First-principles data

At the DFT-r2SCAN level, Ta2WC3 (P-3m1) shows a DOS near EF (about ±0.2 eV) of 0.362 states/eV per atom.

At the HSE06@PBE level, Ga3Al5N8 (P3m1) (P3m1 order with 12% unlike pairs) shows a theoretical minimum direct band gap of 4.014 eV.

At the DFT-PBE level, ordered Ga0.6Al0.4P (R3m) (on the lattice of Ga3Al2As5) shows a theoretical energy gap of 1.0 eV.

At the DFT-PBE level, MnIn2O4 (Fd-3m) shows a net magnetic moment μ of 0.0 μB per atom.

At the PBE+SOC level, NaCuTe (P4/nmm) shows a ΔHf of -0.5 eV per atom.

According to DFT-r2SCAN, MgHfTiO5 (Amm2) (-1% biaxial strain in the (100) plane) has a theoretical energy gap of 3.5 eV.

According to MACE-MPA-0 (machine-learned potential), ordered Sn0.5Ge0.25Si0.25 (P-4m2) (-1% biaxial strain in the (001) plane) has a lowest Γ-point phonon frequency excluding acoustic modes (imaginary reported as negative) of 66.94 cm⁻¹.

According to PBE+D3, MgAlCH (P4/mmm) has a DOS near EF (about ±0.2 eV) of 0.103 states/eV per atom.

According to revPBE, ordered Sc0.5In0.5N (R-3m) (remark: doubtful) has a harmonic mean of the directional hole effective masses of 0.434 m0.

At the DFT (LDA) level, a sheet of CrSe2 (on the lattice of VSe2) shows a theoretical energy gap of 0.0 eV.

At the DFT-PBEsol level, IrPd2Au3 (C2/m) (-0.8% biaxial strain in the (100) plane) shows a unit-cell parameter a of 9.402 angstrom, a unit-cell edge length b of 2.772 angstrom, a c of 7.960 angstrom, a crystallographic density Dx of 17.56 g cm⁻³, a mean nearest-neighbour (NN) spacing of 2.772 angstrom and a minimum first-shell distance around Au of 2.772 angstrom.

According to GW (G₀W₀@PBE), ordered Sn0.25Ge0.75Se (Pm) (-3.6% uniaxial strain along [010]) has a theoretical minimum direct band gap of 1.025 eV.

At the DFT-HSE06 level, an isolated sheet of WSSe (-1.5% biaxial strain in its plane) shows a theoretical energy gap of 2.3 eV.

According to DFT-PBE, CaBi2SnO6 (R-3) (+0.75% biaxial strain in the (0001) plane) has a theoretical minimum direct band gap of 2.917 eV.

According to SCAN, IrPd3 (P-6m2) has a theoretical energy gap of 0.0 eV.

At the rSCAN level, VCoSi (F-43m) shows a theoretical minimum direct band gap of 1.362 eV.

According to DFT (LDA), PdPtZn2 (P4/mmm) has a DOS near EF (about ±0.2 eV) of 0.323 states/eV per atom and a Fermi-surface average of vF of 7.761 10⁵ m/s.

According to GFN1-xTB (tight binding), In2PAs (Ima2) has an aggregate compressional wave velocity VP of 4.082 km s⁻¹, a transverse wave speed cT in a polycrystalline solid of 1.925 km s⁻¹ and an elastic Debye temperature θD of 214.3 K.

According to DFT-PBE, MgTiO3 (C2/m) has a unit-cell parameter a of 12.60 angstrom, a unit-cell edge length b of 3.054 angstrom, a c of 6.144 angstrom, a crystallographic density Dx of 3.502 g cm⁻³, a mean nearest-neighbour (NN) spacing of 1.904 angstrom and a conventional-cell β of 105.4 deg. Experiment gives MgTiO3 (R-3) a density of 3.85 g/cm³.

According to optB88-vdW, GeBiSbSe4 (R3m) has a ΔHf of -0.1 eV per atom.

According to RPBE, Co3PdB2 (Fmm2) (-1.5% uniaxial strain along [001]) has a DOS near EF (about ±0.2 eV) of 1.122 states/eV per atom, a near-EF spin polarization of -57.75 % and a largest local spin magnetic moment μ_spin of 1.065 Bohr magnetons.

According to DFT-PBE, an isolated sheet of HfTiS2Se2 (+1.5% biaxial strain in its plane) has a mean nearest-neighbour (NN) spacing of 2.520 angstrom, a height difference Δz between the highest and lowest atoms of 2.978 angstrom, a minimum first-shell distance around Hf of 2.526 angstrom and a maximum first-shell Hf–neighbour separation r_max of 2.695 angstrom.

According to PET-OMAD-S (machine-learned potential), In3Al2P4Sb (P1) (on the lattice of In3Al2As4Sb) (remark: without LO-TO splitting) has an ω_max(Γ) of 373 cm⁻¹.

At the HSEsol level, Ca2IrO4 (Cmce) shows a theoretical energy gap of 0.0 eV.

According to DFT-PBEsol, chalcopyrite zinc tin diphosphide (I-42d) has a cell volume per atom of 22 Å³/atom.

At the DFT-PBEsol level, an isolated sheet of ordered GeS0.5Se0.5 (+4% biaxial strain in its plane) shows a lowest Γ-point phonon frequency excluding acoustic modes (imaginary reported as negative) of 72.61 cm⁻¹.

At the DFT-PBEsol level, ScZnInO4 (R3m) shows a cell volume per atom of 13 Å³/atom.

According to vdW-DF2, Ag2NiGeO4 (Pmm2) (+2% biaxial strain in the (001) plane, other dimensions held) has a theoretical energy gap of 0.0 eV.

According to DFT-HSE06, CuSbS2 (copper antimony disulphide) (Pnma) (+1.8% shear strain between [100] and [001]) has a theoretical minimum direct band gap of 1.814 eV. As measured, unstrained CuSbS2 (orthorhombic chalcostibite, Pnma) has a smallest direct gap of 1.41 eV (powder, UV-VIS-NIR diffuse reflectance).

According to DFT-PBEsol, HfZrC2 (R-3m) (-1% biaxial strain in the (0001) plane) has a DOS near EF (about ±0.2 eV) of 0.147 states/eV per atom, a strain energy of 4.216 meV atom⁻¹ and a ⟨σ∥⟩ (tension positive) of -5.404 GPa.

According to DFT-PBEsol, BaSrSnZrO6 (Pmmm) has a cell volume per atom of 14 Å³/atom.

According to PBE+D3(BJ), GaVO2Se2 (P-6m2) has a unit-cell parameter a of 2.786 angstrom, a c of 13.36 angstrom, a crystallographic density Dx of 5.746 g cm⁻³ and a mean nearest-neighbour (NN) spacing of 2.377 angstrom.